Simulation summary

PBEsol predicts that a neutral Cd vacancy defect (Vac$_{\mathrm{Cd}}$) in CdZnTe$_{2}$ (space group P$\bar{4}$m2) (32-site supercell) (remark: doubtful: the moment doesn't fit the electron count, so bands are partly filled on this k-mesh) has a net spin moment of the cell of 0.620 μB and a largest spin moment on one atom of 0.046 μB.
Measurements on Mo2S3Se (alloy, P63/mmc) find an optical gap of 1.79 eV (1 layer, photoluminescence). LDA predicts that Mo$_{2}$S$_{3}$Se (space group P$\bar{3}$m1) has a calculated widest gap near the Fermi level of 0.525 eV and a calculated gap between filled and empty levels of 0.525 eV.
revPBE predicts that an ultrathin sheet of WSSe (remark: doubtful) has an electron affinity of 3.7 eV.
PBEsol predicts that the (010) facet of GeSiO$_{4}$ (space group Cmmm) (d$_{slab}$ = 12.2 Å) has an electron affinity of 5.4 eV.